Simulation summary

We ran PBEsol on a 2D sheet of Mo₃Se₄S₂ and found that its calculated band gap is 1.5 eV.

When Cr₂AgRb₂KO₈ in #164 is calculated with PBE, the calculated band gap is 2.4 eV.

We ran PBEsol0 on Hg₃CdTe₄ in #215 and found that its calculated band gap is 1.0 eV.

We ran HSE06 on Cs₂FI(100) surface in #127 (film thickness 17.4 Å) and found that its calculated band gap is 3.2 eV.

We ran r²SCAN on CoPdFeNi in #157 and found that its calculated band gap is 0.0 eV.

When a sheet of tetradymite (Bi2Te2S) in R-3m (1 layer) is calculated with HSE06, the calculated band gap is 1.5 eV. In experiments on bulk Bi2Te2S (R-3m), the band gap is 0.22 eV (polycrystal, from the Seebeck coefficient against temperature).

We ran HSE06@PBE on a 2D sheet of BiSbTe₃ in #160 (3 layers thick) and found that its calculated band gap is 0.6 eV.

We ran HSE06 on YLu₂N₃(010) surface in #71 (film thickness 9.6 Å) and found that its calculated band gap is 1.1 eV.

We ran PBEsol on the (001) surface of SnC in Pnnm (7.1 Å film) and found that its calculated band gap is 0.0 eV.

We ran LDA on the (11-20) surface of AlCu in P-6m2 (8.4 Å film) and found that its calculated band gap is 0.0 eV. Measurements on bulk AlCu (C2/m) find a band gap of 0 eV (metallic, no gap).

We ran PBEsol on Sc₄AlN₅ in #139 and found that its calculated band gap is 0.0 eV.

When layered LiCoO2 in R-3m is calculated with HSE06, the calculated band gap is 4.2 eV.